Simulation summary

TiO2 (titanium dioxide) (Pnma) by Buckingham (force field) (remark: doubtful: it relaxed to a cell whose proportions differ from the given one's by over 8%) → average volume per atom 17.1 Å³/atom; vs expt.: TiO2 (P42/mnm): volume 10.41 Å³/atom (diffraction)
Na2Au (I4/mcm) by PET-OMAD-S (machine-learned potential) → average volume per atom 24.6 Å³/atom; vs expt.: volume 25.31 Å³/atom (diffraction)
In5GaP2As4 (Pm) by DFT-PBE → average volume per atom 27.5 Å³/atom
2H-tungsten ditelluride (P63/mmc) by rev-vdW-DF2 → average volume per atom 25.5 Å³/atom
KMg4AsO3 (P-6m2) by WC → average volume per atom 17.9 Å³/atom
BaSrHfTiO6 (Pmm2) by DFT-PBEsol → average volume per atom 13.2 Å³/atom
tolbachite (copper(II) chloride) by PBE+D3(BJ) → average volume per atom 21.5 Å³/atom; vs expt.: volume 21.92 Å³/atom (diffraction)
CdHgSTe (P3m1) by PET-MAD-S 1.6 (machine-learned potential) → average volume per atom 30.5 Å³/atom
In4SiGe3O14 (R-3m) by SevenNet-0+D3(BJ) (machine-learned potential) → average volume per atom 10.5 Å³/atom
ScGaO3 (Pnma) by DFT-r2SCAN → average volume per atom 10.1 Å³/atom
TaNbSe8 (P422) by DFT-PBEsol → average volume per atom 22.0 Å³/atom
Ni3Al4 (C2/m) by DFT-PBEsol → average volume per atom 14.0 Å³/atom